Simulation summary

Within RPBE, GaZr4N3 (P63/mmc) (compare: mixture) is found to have a RPBE equilibrium volume of 14.42 Å³/atom and a RPBE formation energy of -1.314 eV/atom.
Within RPBE, Ti2GeSi (P2_1/m, monoclinic) (compare: elements) is found to have a RPBE equilibrium volume of 15.92 Å³/atom and a RPBE formation energy of -0.645 eV/atom.
Within RPBE, Ta3NaN5 (Cmcm, orthorhombic) (compare: mixture) is found to have a RPBE equilibrium volume of 12.19 Å³/atom and a RPBE formation energy of -0.793 eV/atom. When it is measured, the volume is 11.69 Å³/atom (diffraction).
Ta4BTe8 (Pbam, orthorhombic) (compare: elements) was studied in RPBE, where its RPBE equilibrium volume equals 29.68 Å³/atom and its RPBE formation energy equals -0.407 eV/atom. Experiment gives Ta4BTe8 (Pbam) a volume of 25.30 Å³/atom (diffraction).
ScNi2Al (Fm-3m) (compare: mixture) was studied in RPBE, where its RPBE equilibrium volume equals 14.30 Å³/atom and its RPBE formation energy equals -0.608 eV/atom.
Within RPBE, Sc2ZrN3 (Immm) (compare: elements) is found to have a RPBE equilibrium volume of 11.90 Å³/atom and a RPBE formation energy of -1.706 eV/atom.
Sc5Sb2 (Cmcm, orthorhombic) (compare: mixture) was studied in RPBE, where its RPBE equilibrium volume equals 24.33 Å³/atom, its RPBE formation energy equals -0.633 eV/atom and its highest RPBE on-site magnetic moment equals 0.25 μ_B.
monoclinic PdSe2 (compare: elements) was studied in RPBE, where its RPBE equilibrium volume equals 22.60 Å³/atom and its RPBE formation energy equals -0.203 eV/atom. Experimentally, PdSe2 (Pbca) has a volume of 21.20 Å³/atom (diffraction).
Within RPBE, Fe3Al2Si3 (P-1) (compare: elements) is found to have a RPBE equilibrium volume of 12.51 Å³/atom and a RPBE formation energy of -0.425 eV/atom. Measurements on it find a volume of 12.54 Å³/atom (293 K, diffraction).
Ta5VC6 (C2/m) (compare: elements) was studied in RPBE, where its RPBE equilibrium volume equals 11.06 Å³/atom, its RPBE formation energy equals -0.513 eV/atom and its highest RPBE on-site magnetic moment equals 0.00 μ_B.
Co5Fe2 (C2/m, monoclinic) (compare: elements) was studied in RPBE, where its RPBE equilibrium volume equals 11.65 Å³/atom, its RPBE formation energy equals -0.020 eV/atom and its highest RPBE on-site magnetic moment equals 2.79 μ_B.
Within RPBE, Hf5Al2N3 (R-3m, rhombohedral) (compare: mixture) is found to have a RPBE equilibrium volume of 15.29 Å³/atom and a RPBE formation energy of -1.053 eV/atom.
Within RPBE, VRuTe3 (P2_1/m, monoclinic) (compare: mixture) is found to have a RPBE equilibrium volume of 35.39 Å³/atom, a RPBE formation energy of -0.219 eV/atom and a highest RPBE on-site magnetic moment of 0.09 μ_B.
Within RPBE, Ag5Ca3 (P-62m, hexagonal) (compare: mixture) is found to have a RPBE equilibrium volume of 25.92 Å³/atom and a RPBE formation energy of -0.295 eV/atom.
Within RPBE, Ti7AgAl24 (P4/mmm) (compare: mixture) is found to have a RPBE equilibrium volume of 16.40 Å³/atom and a RPBE formation energy of -0.329 eV/atom.
Ni5Y2Si3 (Ibam, orthorhombic) (compare: elements) was studied in RPBE, where its RPBE equilibrium volume equals 15.30 Å³/atom, its RPBE formation energy equals -0.694 eV/atom and its highest RPBE on-site magnetic moment equals 0.00 μ_B.
MnHfSb2 (P-3m1, trigonal) (compare: elements) was studied in RPBE, where its RPBE equilibrium volume equals 23.68 Å³/atom, its RPBE formation energy equals -0.262 eV/atom and its highest RPBE on-site magnetic moment equals 3.70 μ_B.
AgCa2Sr (Cmcm, orthorhombic) (compare: elements) was studied in RPBE, where its RPBE equilibrium volume equals 38.95 Å³/atom, its RPBE formation energy equals -0.187 eV/atom and its highest RPBE on-site magnetic moment equals 0.00 μ_B.
NiSi2 (Fm-3m, cubic) (compare: elements) was studied in RPBE, where its RPBE equilibrium volume equals 13.71 Å³/atom and its RPBE formation energy equals -0.314 eV/atom. Experiment gives it a volume of 13.17 Å³/atom (diffraction) and a formation enthalpy of -20.7 kcal/mol (CaF2 type).
W5V6Ti (Immm, orthorhombic) (compare: elements) was studied in RPBE, where its RPBE equilibrium volume equals 14.97 Å³/atom, its RPBE formation energy equals -0.046 eV/atom and its highest RPBE on-site magnetic moment equals 0.00 μ_B.
Within RPBE, YInAs2O8 (I-4m2, tetragonal) (compare: mixture) is found to have a RPBE equilibrium volume of 13.58 Å³/atom and a RPBE formation energy of -1.681 eV/atom.